DFT results

Stillinger-Weber (force field) gives wurtzite zinc monoselenide a second-order elastic constant C44 of 25.08 GPa, a ν_VRH of 0.311, an isotropic aggregate VP of 4.333 km/s, a S-wave velocity of the polycrystalline material of 2.268 km/s and a θD from the mean sound velocity of 266.5 K. In experiments on ZnSe (F-43m), the longitudinal speed of sound is 4.27 km/s (298 K) and the transverse speed of sound is 2.46 km/s. In experiments on ZnSe (zinc blende, F-43m), the Poisson's ratio is 0.28. In experiments on ZnSe (zincblende, F-43m), the Debye temperature is 271 K (calorimetric, low-temperature limit).

SevenNet-0 (machine-learned potential) predicts that trigonal RhCu (P3m1) has an average volume per atom of 13.4 A^3/atom.

PBE+D3(BJ) gives tetragonal germanium(IV) oxide (-2.4% equibiaxial strain in (001)) an average volume per atom of 9.3 A^3/atom. Experiment gives unstrained GeO2 (P42/mnm) a volume of 9.23 Å³/atom (diffraction).

r2SCAN meta-GGA gives double perovskite dicesium sodium yttrium hexachloride a CBM effective mass of 1.46 m_0.